Calculated properties

PBEsol predicts that trigonal BeCdSeTe (P3m1) (remark: without LO-TO splitting) has a highest-frequency Γ mode without LO–TO splitting of 502 cm^-1. PET-OMAD-S (machine-learned potential) predicts that trigonal GeSi$_{2}$ (P3m1) ((11$\bar{2}$0) in-plane biaxial strain of -2.4%) (remark: without LO-TO splitting) has a highest-frequency Γ mode without LO–TO splitting of 499 cm^-1. r2SCAN+rVV10 predicts that hexagonal NbW$_{3}$Se$_{8}$ (P$\bar{6}$m2) ((0001) in-plane biaxial strain of +2%) (remark: without LO-TO splitting) has a highest-frequency Γ mode without LO–TO splitting of 311 cm^-1. r2SCAN+rVV10 gives trigonal ZnGe$_{2}$SiO$_{5}$ (P3m1) (remark: without LO-TO splitting) a highest-frequency Γ mode without LO–TO splitting of 771 cm^-1. PET-MAD-S 1.6 (machine-learned potential) gives orthorhombic Pt$_{2}$SnSi (Pmc2$_{1}$) (remark: without LO-TO splitting) a highest-frequency Γ mode without LO–TO splitting of 398 cm^-1. SevenNet-l3i5+D3(BJ) (machine-learned potential) gives cubic indium phosphide (F$\bar{4}$3m) ((001) in-plane biaxial strain of +1.2%) (remark: without LO-TO splitting) a highest-frequency Γ mode without LO–TO splitting of 335 cm^-1. As measured, unstrained InP (zinc blende, F-43m) has a highest zone-centre phonon of 305 cm⁻¹ (single crystal, 300 K, Raman scattering). SevenNet-0 (machine-learned potential) predicts that δ-tungsten carbide (remark: without LO-TO splitting) has a highest-frequency Γ mode without LO–TO splitting of 467 cm^-1. PBEsol gives trigonal GeSi$_{3}$ (P3m1) (under 0.5 GPa pressure) (remark: without LO-TO splitting) a highest-frequency Γ mode without LO–TO splitting of 493 cm^-1. Measurements on Si0.75Ge0.25 (diamond-type random alloy, Fd-3m) find a highest zone-centre phonon of 502 cm⁻¹ (film, 300 K, Raman scattering). PBE gives MnAu2 (I4/mmm) (at 15 GPa) (remark: without LO-TO splitting) a highest-frequency Γ mode without LO–TO splitting of 215 cm^-1. r²SCAN predicts that hexagonal gallium phosphide (+2.4% axial strain in the [11$\bar{2}$0] direction) (remark: without LO-TO splitting) has a highest-frequency Γ mode without LO–TO splitting of 372 cm^-1. As measured, unstrained GaP (zinc blende, F-43m) has a highest zone-centre phonon of 367 cm⁻¹ (Raman spectroscopy). PBEsol predicts that Al3PAs2 (P3m1) (+2.4% biaxial strain in the (0001) plane) (remark: without LO-TO splitting) has a highest-frequency Γ mode without LO–TO splitting of 418 cm^-1. revPBE predicts that cubic AuScZn$_{2}$ (Fm$\bar{3}$m) (remark: without LO-TO splitting) has a highest-frequency Γ mode without LO–TO splitting of 231 cm^-1. MACE-MPA-0 (machine-learned potential) gives trigonal In$_{3}$PAsSb (P3m1) (remark: without LO-TO splitting) a highest-frequency Γ mode without LO–TO splitting of 293 cm^-1. SevenNet-l3i5 (machine-learned potential) predicts that hexagonal TaNbC$_{2}$ (P$\bar{6}$m2) (remark: without LO-TO splitting) has a highest-frequency Γ mode without LO–TO splitting of 636 cm^-1. PBE gives 2H-SiGe ((0001) in-plane biaxial strain of -2.4%) (remark: without LO-TO splitting) a highest-frequency Γ mode without LO–TO splitting of 418 cm^-1. As measured, Si0.5Ge0.5 (diamond-type random alloy, Fd-3m) has a highest zone-centre phonon of 490 cm⁻¹ (film, 300 K, Raman scattering). PBEsol gives K2TaSbO6 (P4/mmm) (remark: without LO-TO splitting) a highest-frequency Γ mode without LO–TO splitting of 808 cm^-1. LDA predicts that α-NiS (P63/mmc) (+2.4% biaxial strain in the (0001) plane) (remark: without LO-TO splitting) has a highest-frequency Γ mode without LO–TO splitting of 300 cm^-1. In experiments on unstrained NiS (R3m), the highest zone-centre phonon is 370 cm⁻¹ (Raman). LDA predicts that cubic aluminum antimonide (AlSb) (F$\bar{4}$3m) (under 3 GPa pressure) (remark: without LO-TO splitting) has a highest-frequency Γ mode without LO–TO splitting of 340 cm^-1. In experiments on AlSb (F-43m) at ambient pressure, the highest zone-centre phonon is 319 cm⁻¹ (infrared reststrahlen reflectivity). MACE-MPA-0 (machine-learned potential) predicts that tetragonal Y$_{2}$Ga$_{3}$N$_{5}$ (I4/mmm) (remark: without LO-TO splitting) has a highest-frequency Γ mode without LO–TO splitting of 787 cm^-1. PET-OMat-S (machine-learned potential) gives orthorhombic InGa$_{2}$Sb$_{2}$As (Imm2) (keeping the InAl$_{2}$Sb$_{2}$As lattice) (remark: without LO-TO splitting) a highest-frequency Γ mode without LO–TO splitting of 233 cm^-1. PBEsol predicts that rock salt titanium carbide (Fm$\bar{3}$m) (+3% equibiaxial strain in (111), other strain components zero) (remark: without LO-TO splitting) has a highest-frequency Γ mode without LO–TO splitting of 490 cm^-1. SevenNet-l3i5 (machine-learned potential) gives fluorite-type lutetium dihydride (remark: without LO-TO splitting) a highest-frequency Γ mode without LO–TO splitting of 1252 cm^-1. Experimentally, LuH2 (Fm-3m) has a highest zone-centre phonon of 1200 cm⁻¹ (powder, Raman spectroscopy). GFN1-xTB (tight binding) gives anatase TiO2 (I41/amd) (-3% biaxial strain in the (100) plane) (remark: without LO-TO splitting) a highest-frequency Γ mode without LO–TO splitting of 591 cm^-1. Experiment gives unstrained TiO2 (anatase, I41/amd) a highest zone-centre phonon of 639 cm⁻¹ (powder, Raman). PET-OMAD-S (machine-learned potential) predicts that NiAs-type PtSb (P6$_{3}$/mmc) ((11$\bar{2}$0) in-plane biaxial strain of -1%) (remark: without LO-TO splitting) has a highest-frequency Γ mode without LO–TO splitting of 193 cm^-1. PET-OMAD-S (machine-learned potential) gives rhombohedral CaGa$_{2}$As$_{2}$ (R$\bar{3}$m) (remark: without LO-TO splitting) a highest-frequency Γ mode without LO–TO splitting of 272 cm^-1. r²SCAN predicts that cubic tin disulfide (SnS$_{2}$) (Fd$\bar{3}$m) (+2% uniaxial deformation along [110], cell otherwise fixed) (remark: without LO-TO splitting) has a highest-frequency Γ mode without LO–TO splitting of 318 cm^-1. Measurements on unstrained SnS2 (P-3m1) find a highest zone-centre phonon of 339 cm⁻¹ (single crystal, room-temperature far-infrared reflectivity). PBEsol predicts that CuPt-type InGaP$_{2}$ ((0001) in-plane biaxial strain of +1.5%) (remark: without LO-TO splitting) has a highest-frequency Γ mode without LO–TO splitting of 347 cm^-1. As measured, unstrained InGaP2 (alloy, F-43m) has a highest zone-centre phonon of 372 cm⁻¹ (infrared transmission). MACE-MPA-0 (machine-learned potential) gives orthorhombic TaMoIr$_{3}$Co$_{3}$ (Amm2) (remark: without LO-TO splitting) a highest-frequency Γ mode without LO–TO splitting of 210 cm^-1. r2SCAN+D4 predicts that rhombohedral AlBiO$_{3}$ (R$\bar{3}$) ((0001) in-plane biaxial strain of +1.2%) (remark: without LO-TO splitting) has a highest-frequency Γ mode without LO–TO splitting of 731 cm^-1. SevenNet-l3i5 (machine-learned potential) gives MgZnSi2O6 (R3) (remark: without LO-TO splitting) a highest-frequency Γ mode without LO–TO splitting of 749 cm^-1. PBE+D3(BJ) gives chalcopyrite silver aluminum selenide (remark: without LO-TO splitting) a highest-frequency Γ mode without LO–TO splitting of 362 cm^-1. EAM (force field) predicts that trigonal PdNi$_{2}$ (P$\bar{3}$m1) (remark: without LO-TO splitting) has a highest-frequency Γ mode without LO–TO splitting of 259 cm^-1.